Computed values

| Crystal | Space group | System | Method | Remark | Electron effective mass m* [m₀] | expt. |
|---|---|---|---|---|---|---|
| Li12As2BiP | Imm2 | -3.6% uniaxial strain along [010] | PBEsol | - | 0.27 | - |
| Be2Hg3S5 | R3m, No. 160 | uniaxial strain ∥ [0001]: -3%, transverse dimensions constant | PBEsol | - | 0.08 | - |
| ScGa2BN4 | R3m | - | r²SCAN | - | 0.25 | - |
| Al2Ga2Sc3N7 | R3m, No. 160 | +2.4% uniaxial deformation along [11-20] | r²SCAN | doubtful | 0.46 | - |
| scheelite-type calcium molybdate | - | - | r²SCAN | - | 2.78 | - |
| cotunnite hafnia | - | ε_biax = +3% in the (001) plane | GLLB-SC | - | 0.91 | - |
| Cd2Zn3Se5 | I-4m2 | +3.6% biaxial strain in the (001) plane | PBEsol | - | 0.07 | - |
| C4H9N5 | C2/c, No. 15 | - | SG4 | - | 4.61 | - |
| GeTeF6 | R-3, No. 148 | at 10 GPa | r²SCAN | - | 0.87 | - |
| Na2CsSbSe4 | I-42m, No. 121 | uniaxial strain ∥ [100]: +1.6%, transverse dimensions constant | r²SCAN | - | 0.83 | - |
| Se2S | P1, No. 1 | ε_biax = -2.4% in the (001) plane | HSE06+D3 | - | 0.45 | - |
| ZnSnMg2O4 | P2/m, No. 10 | at 4 GPa | PBEsol | doubtful | 0.46 | - |
| SnPt2S3Se3 | P3m1 | -2.4% biaxial strain in the (0001) plane, other dimensions held | EV93 | doubtful | 0.53 | - |
| Na2PtS2 | Immm | +1.6% uniaxial strain along [010] | WC | doubtful | 0.41 | - |
| Li2HgSiS2Se2 | Fmm2 | - | PBEsol | - | 0.20 | - |
| Al4NP2As | Pmm2, No. 25 | - | r²SCAN | doubtful | 0.26 | - |
| fluorosilane (SiH3F) | P21/c, No. 14 | - | r²SCAN+D3(BJ) | doubtful | 0.90 | - |
| sphalerite zinc telluride | - | +2.25% [110]/[001] shear strain | PBEsol | - | 0.08 | unstrained ZnTe (F-43m): electron mass = 0.13 m_e |
| IrN2 | P21/c | - | TM | - | 1.47 | - |
| CuLiS | Cmcm, No. 63 | - | r²SCAN | - | 0.22 | - |
| CdAg2SiS3Te | Cm, No. 8 | - | HSE03 | - | 0.19 | - |
| C18H10Cl2As2 | P21/c, No. 14 | - | LDA | - | 2.57 | - |
| ZnPbTe2 | R3m, No. 160 | ε_biax = +2% in the (0001) plane | LDA | - | 0.27 | - |
| Li3WO3H3 | R3 | - | PBEsol | doubtful | 4.03 | - |
| C2H6Hg | P21/c, No. 14 | at 2 GPa | PBEsol+D3(BJ) | - | 0.79 | - |
| Zn3LiKO4 | Cm, No. 8 | ε_biax = +1.5% in the (001) plane | LDA | doubtful: the differences between the cells may be largely numerical noise or rounding | 0.29 | - |
| AuP3O8 | C2/m, No. 12 | - | PBEsol | - | 0.61 | - |
| CsHI2 | I4/mcm, No. 140 | - | PBEsol | - | 0.71 | - |
| yttrium fluoride (YF3) | P63/mmc, No. 194 | - | LDA | - | 2.29 | - |
| calcium nitride chloride (Ca2NCl) | R-3m, No. 166 | +1.5% [1-100]/[11-20] shear strain | LDA | doubtful | 0.55 | - |
| Pb3MgTeS2Se | P1, No. 1 | at 1.5 GPa | vdW-DF-cx | - | 0.25 | - |
| AlCuMg2Te4 | I-42m, No. 121 | - | vdW-DF | - | 0.15 | - |